Calculated properties

1. 3R-WS2 (R3m): vdW-DF-cx bulk elastic modulus 62 GPa [measured: WS2 (P63/mmc): bulk modulus = 61 GPa]
2. Al6PAs4Sb (R3): DFT (PBE) hole conductivity effective mass (directional harmonic mean) 0.317 m_e
3. LaGeAlTiO6 (F-43m): DFT (PBEsol) atomic volume 11.0 Å³/atom
4. WC-type TaN: vdW-DF-cx atomic volume 10.7 Å³/atom [measured: volume = 10.78 Å³/atom (diffraction)]
5. Mo2Se3Te (P3m1), +0.75% biaxial strain in the (0001) plane: PBE+D3(BJ) (remark: doubtful) ε_∞ (isotropic average) 15.63, zero-frequency electronic refractive index (directional average) 3.954
6. TlAsI4 (Cmmm): PBE0@PBE theoretical E_gap 1.53 eV
7. Pb2CGe (R3m): PET-OMAD-S (machine-learned potential) (remark: without LO-TO splitting) highest phonon wavenumber at q = 0 (without LO–TO splitting) 441 cm⁻¹
8. SnMoS2Se2 (P2/m): rev-vdW-DF2 atomic volume 22.1 Å³/atom